First-principles data

crystal  symmetry  system  method  volume per atom [Å3/atom]  lab value
HfZrO4  Pmmn  -  DFT-PBEsol  11  -
TiTaCSi  #160  at p = 3 GPa  DFT-PBE  13  -
HfV4N5  Immm  -  GFN1-xTB (tight binding)  8  -
Ta  Im-3m  -  DFT-PBE  18  volume = 18.06 Å³/atom (diffraction)
Ag2Li4BiSb  #129  -1% uniaxial strain parallel to [100]  DFT (LDA)  17  -
ordered W0.75Mo0.25S1.5Se0.5  #156  -1.5% uniaxial strain parallel to [11-20]  GFN1-xTB (tight binding)  17  -
TaSi3C2Ge2  #156  -  DFT (LDA)  15  -
ordered Ba0.5Sr0.5TiO3  #123  -  SevenNet-l3i5 (machine-learned potential)  13  -
ordered MgS0.5Se0.5  #115  -0.8% uniaxial strain parallel to [001]  DFT (LDA)  24  -
Ta3Ru5B2  P4/mbm  -  PET-MAD-S 1.6 (machine-learned potential)  13  -
Co3NiSi4  #146  -  MACE-MPA-0 (machine-learned potential)  11  -
Nb2CuCo  P4/mmm  -3% uniaxial strain along [110]  DFT-PBE  15  -
In3PAs2  #5  C2 site ordering, fraction of unlike pairs = 56%  DFT-PBE  29  -
Ni3Fe  #139  -2.4% equibiaxial strain in (001)  EAM (force field)  10  unstrained Ni3Fe (Pm-3m): volume = 11.14 Å³/atom (diffraction)
HfSiO  #129  -  PBE+D3(BJ)  13  -
CrMoC2  Pmm2  -  SevenNet-l3i5 (machine-learned potential)  9  -